First-principles data

Compound; Symmetry; System; lab value; Method; Calculated band gap [eV]
Sr₂BiF₂; I4/mmm; -; -; HSE06; 0.00
indium vanadate-V; -; -; -; PBEsol; 1.64
KIBr₂; P6₃/mmc; -; -; PBEsol; 1.80
ilmenite-type magnesium metagermanate; R3̄; [0001] axis strained uniaxially by -2%; unstrained MgGeO3 (Pbca): optical gap 5.68 eV (polycrystal, 295 K, diffuse reflectance); PBEsol; 3.93
Sc2S3; R-3c; -; Sc2S3 (Fddd): band gap 2.53 eV (powder, diffuse reflection spectroscopy); HSE06; 2.59
CsPbTlCl₆; P312; -; -; HSE06; 3.00
half-Heusler LiCaP; F4̄3m; -; -; HSE06; 2.62
NiCu₃Ag₂; P3̄m1; [0001] axis strained uniaxially by +1%; -; r2SCAN; 0.00
Cu₃TaS₂Te₂; Cmm2; at a pressure of 2 GPa; -; HSE06; 1.86
Co₂RhNi₃Zn₆; Immm; -; -; HSEsol; 0.00
ScAuZn₂; Fm3̄m; -; -; vdW-DF3-opt1; 0.00
Hf2Sn; I4/mmm; -; -; HSE06; 0.00
ZrNb₂WP₄; Pmm2; -; -; HISS; 0.00
Ca₂Ru₂GaSi; P4mm; -; -; HSE06; 0.00
Sb₃AsS₂Se₄; Cm; -; -; rVV10; 0.25
In2AlP2As; P3m1; -4.5% biaxial strain in the (0001) plane; -; M06; 2.16